According to PET-OMat-S (machine-learned potential), Ge3SeTe2 (space group C2/m) (at 1 GPa) has an average volume per atom of 25.1 Å^3/atom. According to GGA-PBE, a two-dimensional crystal of ClFe$_2$P (+0.5% uniaxial strain along a shortest lattice vector) has a density of states N(E) averaged over approximately E$_F$ ± 0.2 eV of 0.566 states/eV per atom, a spin polarization near E$_F$ of -4.36 %, a largest local magnetic moment (spin contribution) of 2.563 Bohr magnetons, an energy relative to the unstrained structure of 0.009 meV per atom and a 2D uniaxial stress σ (positive in tension) of -0.024 N/m. At the r2SCAN+D3(BJ) level, rock-salt ClCs shows an average volume per atom of 41.9 Å^3/atom. When it is measured, the volume is 43.24 Å³/atom (diffraction). According to HSEsol, SSeSi (space group P3m1) has a theoretical E$_g$ of 1.30 eV. At the GGA-PBEsol level, VZr2NbSi4 (space group Pmm2) shows an average volume per atom of 15.9 Å^3/atom. At the GGA-PBE level, Bi$_7$Sb (space group R3m) (-2% uniaxial strain along [0001]) shows a mean lateral strain ε$_{lat}$ of 0.430 %. According to GGA-PBE, AuNiSe$_2$ (space group Amm2) has a formation energy per atom of 0.22 eV per atom. At the PET-OMat-S (machine-learned potential) level, AlPtTa$_6$ (space group P-4m2) (remark: without LO-TO splitting) shows a highest phonon wavenumber at q = 0 (without LO–TO splitting) of 289 cm^-1. At the DFT-LDA level, LiCaGaF6 (space group P-31c) (remark: doubtful: it includes the strain energy of another functional's geometry) shows a formation energy per atom of -3.36 eV per atom. According to MACE-MPA-0 (machine-learned potential), half-Heusler BiCoZr (-1% uniaxial strain along [001]) has an energy relative to the unstrained structure of 1.391 meV per atom and a uniaxial stress (tension positive) of -2.252 GPa. At the GW (G₀W₀@PBE) level, BaO$_3$Ti (space group Pm-3m) (on the lattice of PbTiO3) shows a theoretical E$_g$ of 3.23 eV. Measurements on unstrained BaO3Ti (Pm-3m) find a band gap of 3.41 eV (thermal gap from high-temperature equilibrium conductivity (above 600 C), conductivity minimum vs PO2). According to GGA-PBEsol, Mg$_3$O$_4$Zn (space group P4/mmm) (at 5 GPa) (remark: without LO-TO splitting) has a highest phonon wavenumber at q = 0 (without LO–TO splitting) of 619 cm^-1. At the PET-MAD-S 1.6 (machine-learned potential) level, WGeSi (space group I4mm) (-3% biaxial strain in the (001) plane) shows an energy relative to the unstrained structure of 35.74 meV per atom and a ⟨σ$_∥$⟩ (tension positive) of -14.56 GPa. According to GGA-PBE, Al$_2$CoLi (space group Fm-3m) has a C$_{44}$ of 104.6 GPa, a polycrystalline Poisson's ratio ν (Hill average) of 0.236, a longitudinal wave velocity of the polycrystalline aggregate of 7.156 km s⁻¹, a transverse wave speed c$_T$ in a polycrystalline solid of 4.207 km s⁻¹ and a Debye temperature Θ$_D$ from the average sound velocity of 597.0 K. At the GGA-PBEsol level, AlCMn$_2$Sc (space group P4/mmm) (spins alternating (110) planes) shows a density ρ of 5.047 g/cm3 and a ⟨d$_{NN}$⟩ of 2.125 Å. At the DFT-LDA level, defect chalcopyrite Ga$_2$Te$_4$Zn shows an average volume per atom of 28.4 Å^3/atom. At the GGA-PBEsol level, Bi$_2$GeSnTe$_5$ (space group Cm) (+2.4% uniaxial strain along [100]) shows an average volume per atom of 32.9 Å^3/atom. At the r²SCAN level, CsSr4 (space group R-3m) shows a formation energy per atom of 0.07 eV per atom. At the GGA-PBEsol level, Co$_3$Fe (space group Pm-3m) shows a bulk modulus of 227 GPa. At the MACE-MPA-0 (machine-learned potential) level, In3GaP4 (space group R3m) (-1.5% uniaxial strain along [0001]) shows an average volume per atom of 25.1 Å^3/atom. At the LDA+U level, CuF$_4$Tl (space group Cmmm) (at 1 GPa) shows a net magnetization of 0.13 Bohr magnetons per atom. At the CHGNet 0.3.0 (machine-learned potential) level, AlAs$_4$B$_4$Sb (space group Cm) (+3% shear strain between [010] and [001]) shows an energy relative to the unstrained structure of 1.857 meV per atom and a stress in shear of 1.120 GPa. At the PET-OMat-S (machine-learned potential) level, PtNi3SiGe3 (space group Pm) (remark: without LO-TO splitting) shows a highest phonon wavenumber at q = 0 (without LO–TO splitting) of 375 cm^-1. At the rev-vdW-DF2 level, Hf$_2$S$_2$SeTe (space group P3m1) (+1.2% biaxial strain in the (0001) plane) shows an average volume per atom of 25.1 Å^3/atom.